Crystal	Symmetry	System	Functional	Remark	Result	experiment
potassium tetrafluorogallate	No. 119	-	LDA	-	calculated max. energy gap near EF 5.078 eV; calculated occupied-unoccupied gap 5.078 eV	-
Ge3Si3N8	Pm	neutral N vacancy (site 2 of 8), 28-atom cell, from the pure elements	SevenNet-0+D3(BJ) (machine-learned potential)	-	E_f 3.1 eV	-
As1 Li2 P1 Se4	No. 8	-	revPBE	doubtful: it includes the strain energy of another functional's geometry	alloy formation enthalpy from the C2/m parent compounds LiAsSe2 and LiPSe2 -0.249 meV/atom	-
Hf3 N5 Ti2	No. 12	C_N center (site 1 of 3), site fraction 1/15	PBE	-	N(E) within ~0.4 eV of EF 0.370 states/eV per atom	-
Ba3 Ga1 N3(0001) surface	No. 176	5.7 Å thick film	PBEsol	-	mean nearest-neighbour (NN) spacing 2.216 angstrom; film thickness (nucleus to nucleus) 2.861 angstrom; minimum interatomic distance 1.917 angstrom	-
Cd1 Cl6 Hf1	No. 146	atomically thin sheet, 1L	MACE-MPA-0+D3(BJ) (machine-learned potential)	-	E_f -1.7 eV/atom	-
Mg3 O4 Zn1	No. 65	V_Zn[0] center, 32 atoms per supercell, pure elements as reference	r2SCAN	-	E_f 5.9 eV	-
Sb2Te3	-	sheet	HSE06	-	ionization energy 5.4 eV	-
Ga2 In1 Se3	-	Ge_In center (site 2 of 2) in a sheet, 25% Ge substitution	LAK	doubtful	workfunction 3.8 eV	-
Mg2GeSiN4	Pc	-	rVV10	-	directionally averaged hole effective mass (harmonic mean) 1.562 m_e	-
Cd2 S1 Se2 Te1 Zn2	No. 25	-	WC	doubtful: it includes the strain energy of another functional's geometry	E_f -0.5 eV/atom	-
TiCoO3	R-3	-	rSCAN	-	magnetic moment 0.6 μB/atom	-
AlBN2	P3m1	Mg substituting for Al (site 1 of 2), under -2% of biaxial strain in the (0001) plane (on the ordered crystal's own axes), 1 in 8	PBEsol	-	lattice parameter along the a axis 2.785 angstrom; lattice parameter c 9.527 angstrom; mean distance between the dopant and its 4 nearest neighbours 1.921 angstrom; atomic volume change ΔΩ/Ω0 1.244 %	-
As2 Ga5 P3(100) surface	No. 119	7.9 Å thick film	PBE	-	mean nearest-neighbour (NN) spacing 2.384 angstrom; film thickness (nucleus to nucleus) 6.704 angstrom; minimum interatomic distance 2.349 angstrom	-
Al4 Ga1 Sb5(11-20) surface	No. 160	8.8 Å thick film	LDA	-	electron affinity χ 4.1 eV	-
Na2 Nb1 O6 Ta1	No. 146	-	SCAN	-	electron effective mass 0.75 m_e	-
Al1 In2 S1 Se2	-	atomically thin sheet	SCAN	doubtful: it includes the strain energy of another functional's geometry	alloy formation energy referenced to the corresponding In3Se2S and Al3Se2S sheets -5.259 meV/atom	-
Al2 Ga1 N3	No. 36	Mg_Ga center, site fraction 1/4	PBEsol	-	lattice parameter along the a axis 3.133 angstrom; b lattice parameter 16.48 angstrom; lattice parameter c 5.056 angstrom; mean distance between the dopant and its 4 nearest neighbours 2.036 angstrom; atomic volume change ΔΩ/Ω0 1.101 %	-
YSi2TaO8	I-4m2	neutral H interstitial, 36-atom cell	PBE	-	calculated max. energy gap near EF 3.445 eV; calculated occupied-unoccupied gap 0.000 eV	-
Ag4 Al3 Ga1 Se4 Te4	No. 5	-	LDA	doubtful: it includes the strain energy of another functional's geometry	alloy formation enthalpy from the I212121 parent compounds AgAlSeTe and AgGaSeTe 0.466 meV/atom	-
wurtzite zinc(II) selenide(11-20) surface	-	8.1 Å thick film	PBEsol+D3(BJ)	-	ionization energy 5.9 eV	ZnSe (phase not stated): ionisation energy = 6.82 eV (photothreshold)
ZrO2	P42/nmc	(100) surface, 5.4 Å film	PBE	-	ionization energy 4.7 eV	-
Al1 As3 Ga2	No. 36	-	r2SCAN	-	lattice parameter along the a axis 11.99 angstrom; b lattice parameter 6.922 angstrom; lattice parameter c 6.590 angstrom; density ρ 4.749 g/cm3; mean nearest-neighbour (NN) spacing 2.452 angstrom; minimum interatomic distance 2.452 angstrom	-
Al1 Ga1 O3(11-20) surface	No. 161	9.8 Å thick film	HSE06@PBE	-	calculated direct band gap 3.994 eV	Al1 Ga1 O3 (alloy, R-3c): band gap = 6.45 eV (film, XPS energy-loss onset)